DFT results

LuYBr3Cl3 (R3, no. 146) / r2SCAN+rVV10 / density 4.05 g/cm³ / energy above competing phases 8 meV/atom / cohesive energy 4.54 eV/atom
HoPd2Pb (Fm-3m, no. 225) / a learned potential, quasi-harmonic to first order, on a structure that the potential relaxed and DFT didn't / mean linear thermal expansion at 300 K by a learned potential 17.6 10⁻⁶/K / mean linear thermal expansion from 300 to 1000 K by a learned potential 17.8 10⁻⁶/K / mean Grüneisen parameter at 300 K by a learned potential 2.91 / thermal pressure coefficient at 300 K by a learned potential 6.15 MPa/K / thermal expansion along a at 300 K by a learned potential 17.6 10⁻⁶/K / thermal expansion along b at 300 K by a learned potential 17.6 10⁻⁶/K
AgAlSiTe4 (I-4, no. 82) / DFT (r2SCAN) / density 4.98 g/cm³ / energy above competing phases 7 meV/atom / cohesive energy 3.17 eV/atom
SbTeI (Pnma) / HSE06+D3 / formation energy -0.24 eV per atom; vs measured: SbTeI (C2/m): formation enthalpy = -55.9 kJ/mol (at 298 K, by electromotive force measurements)
NaScS2 (R-3m, no. 166), temperature: 300, bands: hse06, carriers: holes, doping: 19 / AMSET (r2SCAN's bands fitted to HSE06's, with spin-orbit coupling) / share of polar phonons in the pure crystal's scattering of holes at 300 K 94 % / rate at which polar phonons scatter holes in the pure crystal at 300 K 87.9 per ps / Seebeck coefficient with 10¹⁹ holes per cm³ at 300 K by AMSET 287 μV/K
InSnPS (P3m1, no. 156) / r2SCAN+rVV10 / formation energy -0.34 eV per atom
Na2TlInTe4 (I-42m, no. 121) / r2SCAN+rVV10 / theoretical least direct gap 0.45 eV
3R-silver cobaltite / r2SCAN+U / volume 10.9 Å³ per atom